DFT results

- V₂SrO₅ (space group Pmmn, No. 59), start: r²SCAN: spin-polarised G0W0 from r²SCAN (with r²SCAN+U's spin-orbit coupling added) band gap by G0W0 from r2SCAN with spin-orbit coupling 2.54 eV, splitting of the conduction edge between the spins by G0W0 from r2SCAN with spin-orbit coupling 0.00 eV, margin from the conduction edge up to the lowest empty d level by G0W0 from r2SCAN with spin-orbit coupling 0.00 eV
- InMg₂AgSe₄ (space group Pmn2₁, No. 31): a hybrid's calculation of manganese's light (HSE06 ΔSCF on r²SCAN+U's structure, scaled to measurement) energy of Mn²⁺'s emission 2.144 eV